Computed values

formula  space group  case  method  remark  calculated minimum direct energy gap [eV]  measured
HgTe  P3221  +0.75% biaxial strain in the (0001) plane  PBEsol  -  0.510  unstrained HgTe (zincblende, F-43m): band gap 0.0 eV (298 K, zero-gap, direct)
trigonal C2 Si1  P3m1  -  GW (G₀W₀@PBE)  -  4.162  -
trigonal Mo2 S3 Se1  P3m1  -  PBE0  -  2.477  -
ferroelectric LiNbO₃  R3c  -0.5% uniaxial strain along [11-20]  LDA  -  3.432  unstrained LiNbO3 (R3c): smallest direct gap 4.0 eV (single crystal, 298 K, direct transition)
CO2  C2  -3% biaxial strain in the (001) plane  PW91  -  7.998  -
Y2ScInN4  R-3m  -  PBE  -  1.521  -
orthorhombic Ag5 I2 P1 S4  Amm2  -  PBEsol  -  1.286  -
cubic SrTiO3  Pm-3m  -1.2% biaxial strain in the (110) plane  revPBE  -  2.131  unstrained SrTiO3 (Pm-3m): smallest direct gap 3.74 eV (photoelectrolysis quantum efficiency)
YScAlN3  Imm2  at 4 GPa  BLYP  -  1.295  -
trigonal Cs2 F6 Ti1  P-3m1  -  HSE06  -  7.178  -
orthorhombic Hf3 O8 Ti1  Pmm2  -  PBEsol  -  2.895  -
BaCaZr2O6  I-42m  on the lattice of BaCaTi2O6  PBE  -  4.150  -
orthorhombic Hf1 O4 Si1  Cmmm  -  GW (G₀W₀@PBE)  -  3.767  -
hexagonal Mo1 S2 Te2 W1  P-6m2  -  PBEsol  doubtful: the gap is so narrow that the bands may be crossed or inverted  0.372  -
Cs4As3Cl3  Cm  on the lattice of Cs4P3Cl3  PBEsol  -  0.483  -
rutile TiO₂  -  +2% uniaxial strain along [100]  PBE  -  1.902  unstrained TiO2 (rutile, P42/mnm): smallest direct gap 3.2 eV
chalcopyrite CuGaS2  I-42d  -1.2% biaxial strain in the (100) plane  r2SCAN  -  1.309  unstrained CuGaS2 (chalcopyrite, I-42d): band gap 2.4 eV (direct)
monoclinic Mg1 O2 Zn1  Pc  -  r2SCAN  -  2.487  Mg1 O2 Zn1 (alloy, P63mc): band gap 4.5 eV (film)
tetragonal Pb1 Si9  I-4  -  PBE  -  1.078  -
orthorhombic F6 Li1 Mg2 Na1  Amm2  +2% biaxial strain in the (100) plane, other dimensions held  PBEsol+D3  -  6.601  -
tetragonal Al2 O6 Sr1 Zr1  I-42m  -  PBEsol  -  2.818  -
cubic AlP  -  -  GW (G₀W₀@PBEsol)  -  4.158  smallest direct gap 3.6 eV (cubic, 4.2 K, at Γ point)
Br1 Mo1 Te4  -  freestanding sheet, +2% uniaxial strain in its plane, at right angles to a shortest lattice vector, other dimensions held  HSE06@PBE  -  1.650  -
tetragonal Al1 Ga2 In1 P4  P-4m2  +4.5% uniaxial strain along [001]  GW (G₀W₀@PBEsol)  -  2.025  -